First-principles data

GaAs, biaxial ε∥ = -0.75%, (110) plane; bond-order (force field) (remark: without LO-TO splitting); highest phonon wavenumber at q = 0 (without LO–TO splitting): 309 cm⁻¹; vs lab value: unstrained GaAs (F-43m): highest zone-centre phonon 269 cm⁻¹ (far-infrared ellipsometry)
tetragonal WSe3 (P4/mbm), biaxial ε∥ = -0.75%, (001) plane; DFT-LDA (remark: doubtful: the gap is so narrow that the bands may be crossed or inverted); theoretical lowest direct bandgap: 0.321 eV
rhombohedral Ga2NP (R3m), at the lattice parameters of Al2NP; DFT (PBEsol); near-Fermi-level density of states (DOS, window half-width ≈ 0.2 eV): 0.082 states/eV per atom
rhombohedral ordered Mg1.5Cd0.5Sn0.5Si0.5O4 (R3m); r2SCAN+D3(BJ)-ATM; electron effective mass m*: 0.33 mₑ
trigonal ordered MoSe1.5Te0.5 (P3m1), uniaxial [11-20] strain of -0.5%; DFT-LDA; theoretical band gap Eg: 0.6 eV; vs lab value: MoSe1.5Te0.5 (alloy, P63/mmc): optical gap 1.42 eV (1 layer, photoluminescence peak)
monoclinic NbW3Se8 (Pm); r2SCAN+D3(BJ); average of the 3 shortest interatomic distances from the Se site: 2.579 angstrom
trigonal Al3PAsSb (P3m1); DFT (PBE) (remark: doubtful); electron effective mass m*: 0.15 mₑ
β-NiMn; PET-OMat-S (machine-learned potential); mean atomic volume: 12 Å³ per atom; vs lab value: volume 13.23 Å³/atom (diffraction)
layered perovskite Sr2MoO4 (I4/mmm), at 2 GPa; DFT (PBEsol); near-Fermi-level density of states (DOS, window half-width ≈ 0.2 eV): 0.347 states/eV per atom
SnGeBi2Te5 (R3m); rev-vdW-DF2; formation enthalpy: -0.2 eV/atom
rhombohedral ordered In1.5Ga0.5O3 (R3), biaxial ε∥ = +2%, (0001) plane; DFT-LDA; E_strained − E_unstrained: 9.821 meV atom⁻¹; average in-plane stress (tensile positive): 7.119 GPa
tetragonal WO2 (P42/mnm), at the lattice parameters of HfO2; HSE06 hybrid DFT; theoretical band gap Eg: 0.0 eV
Ca4LaCo5 (P21/m); DFT (PBE); mean atomic volume: 23 Å³ per atom
tetragonal NaSbO3 (P4/mbm); BLYP (remark: doubtful); orientationally averaged effective hole mass (harmonic average): 1.288 mₑ
trigonal ordered GaP0.5As0.5 (P3m1), biaxial ε∥ = -3%, (10-10) plane; PET-OMat-S (machine-learned potential); lowest zone-center optical phonon frequency (negative if imaginary): 55.27 cm⁻¹
rhombohedral Sc2Hf3C4B (R3m); MACE-MPA-0 (machine-learned potential); elastic stiffness constant C44: 117.8 GPa
tetragonal ordered BaZr0.5Hf0.5O3 (P4/mmm); HSE06@PBE; theoretical lowest direct bandgap: 5.343 eV
tetragonal BaSe3 (P-421m), uniaxial [100] strain of +1.5%; DFT-LDA; E_strained − E_unstrained: 0.588 meV atom⁻¹; uniaxial stress (tension positive): 0.573 GPa
wurtzite BN, biaxial ε∥ = -1.2%, (0001) plane; revPBE+D3; theoretical lowest direct bandgap: 8.448 eV; vs lab value: BN (hexagonal (layered), P63/mmc): smallest direct gap 6.42 eV (film, 300 K, photocurrent excitation spectroscopy)
Sr2NbTiO6 (P4/mmm); RPBE+U; near-Fermi-level density of states (DOS, window half-width ≈ 0.2 eV): 0.202 states/eV per atom
monoclinic Na2CoSnO4 (C2/m), biaxial ε∥ = +2%, (001) plane; DFT (PBE); largest local magnetic moment (spin contribution): 2.506 μ_B; E_strained − E_unstrained: 5.395 meV atom⁻¹; average in-plane stress (tensile positive): 3.505 GPa
cubic Li2AuSn (F-43m), under 6 GPa pressure; DFT (PBEsol); lattice parameter a: 6.291 angstrom; theoretical density: 8.791 g/cm^3; nearest-neighbor distance averaged over all atoms: 2.724 angstrom; minimum first-shell distance around Au: 2.724 angstrom; longest Au–neighbour distance in the first coordination sphere: 2.724 angstrom; (V − V0)/V0: -7.265 %; vs lab value: Li2AuSn (F-43m) at ambient pressure: a = 6.438 Å (diffraction)
Sc2O2Te (I4/mmm); rSCAN; mean atomic volume: 16 Å³ per atom
orthorhombic Ta2Cr3NbC6 (Pmmm); PET-OMat-S (machine-learned potential); mean atomic volume: 10 Å³ per atom
tetragonal NaBiTi2O6 (P4mm), biaxial ε∥ = +1.5%, (001) plane; PW91 (remark: doubtful); orientationally averaged effective hole mass (harmonic average): 1.581 mₑ
tetragonal TeBr2 (P42/mnm), under 4 GPa pressure; r2SCAN+D3(BJ); theoretical lowest direct bandgap: 1.003 eV
trigonal Lu2Ge2O5 (P-3m1), under 1.5 GPa pressure; HSE06@PBE; theoretical band gap Eg: 1.6 eV
orthorhombic HfSi2O6 (C222), +5.4% shear deformation between [100] and [010]; GLLB-SC; theoretical band gap Eg: 9.3 eV
InSb (Immm), -1% biaxial strain in the (100) plane; DFT (PBEsol); near-Fermi-level density of states (DOS, window half-width ≈ 0.2 eV): 0.398 states/eV per atom; average electron speed at the Fermi level: 12.54 10⁵ m/s; E_strained − E_unstrained: 2.463 meV atom⁻¹; average in-plane stress (tensile positive): -1.043 GPa
Nb2AsP (Pc), +0.5% uniaxial strain along [010]; DFT (PBE); lattice parameter a: 4.822 angstrom; b-axis length: 4.844 angstrom; length of lattice vector c: 6.258 angstrom; theoretical density: 7.181 g/cm^3; nearest-neighbor distance averaged over all atoms: 2.567 angstrom; minimum first-shell distance around P: 2.558 angstrom
trigonal SnSi5Ge6 (P3m1); r2SCAN meta-GGA; formation enthalpy: 0.1 eV/atom
tetragonal RuCoB2 (I-4m2), at the lattice parameters of FeCoB2; DFT (PBEsol); theoretical band gap Eg: 0.0 eV